First-principles data

Al4Sb3As (Amm2); DFT-PBE; m_h* (harmonic average over directions) 0.160 m_e; Hill shear modulus 30.82 GPa; modulus of elasticity (Hill average) 77.37 GPa
Tl6AsSbO6 (Cm), at a pressure of 1 GPa; DFT-PBE; calculated E_gap 1.23 eV
TiZrHf2S8 (P2/m), under biaxial strain of -3% in the (001) plane; SevenNet-0+D3(BJ) (machine-learned potential); energy difference ΔE with respect to the unstrained lattice 18.65 meV per atom; direction-averaged in-plane stress σ_ip (positive for tension) -4.924 GPa
Li18Sn5Si3 (P3m1); DFT-r2SCAN; calculated E_gap 0.00 eV
Mn2FePtNi4 (Pmm2), -3% biaxial strain in the (010) plane; DFT-r2SCAN; net magnetization 1.61 μB/atom
beta-tin(IV) nitride (P63/m); PET-OMAD-S+D3(BJ) (machine-learned potential); ΔH_f 0.13 eV atom⁻¹
Mg3CTe (Pm-3m), under biaxial strain of +1.6% in the (001) plane; PBEsol+D3(BJ); energy difference ΔE with respect to the unstrained lattice 4.472 meV per atom; direction-averaged in-plane stress σ_ip (positive for tension) 2.491 GPa
MgCd2S2Se (P3m1); DFT-HSE06; calculated E_gap 1.99 eV
Ni3Zr2Ba2O8 (I4/mmm); MACE-MPA-0 (machine-learned potential); min. optical phonon freq. at Γ (imag. as negative) -162.5 cm⁻¹
WSiC2 (P63mc), -3% biaxial strain in the (11-20) plane, other dimensions held; PET-OMat-S (machine-learned potential); energy difference ΔE with respect to the unstrained lattice 36.61 meV per atom; direction-averaged in-plane stress σ_ip (positive for tension) -17.86 GPa
HfZrO4 (Pc), -1.5% biaxial strain in the (001) plane; GW (G₀W₀@PBEsol); calculated E_gap 5.67 eV
GaN (gallium(III) nitride); DFT-PBEsol; volume 11.4 Å³/atom [experiment: volume = 11.52 Å³/atom (diffraction)]
AlIn5P4As2 (P3m1), under biaxial strain of -1% in the (0001) plane; DFT-r2SCAN; volume 25.3 Å³/atom
Ga4PAsSb2 (Pm), -1.2% uniaxial strain parallel to [100]; PBE+D3; energy difference ΔE with respect to the unstrained lattice 0.765 meV per atom; longitudinal stress in uniaxial tension (+) or compression (−) -0.780 GPa
Cu2SnGeO6 (R3); DFT-PBEsol (remark: without LO-TO splitting); highest optical phonon frequency at Γ 655 cm⁻¹
SnGeSi2O8 (Imm2), under biaxial strain of -2% in the (001) plane; rigid-ion Morse (force field); energy difference ΔE with respect to the unstrained lattice 10.69 meV per atom; direction-averaged in-plane stress σ_ip (positive for tension) -9.066 GPa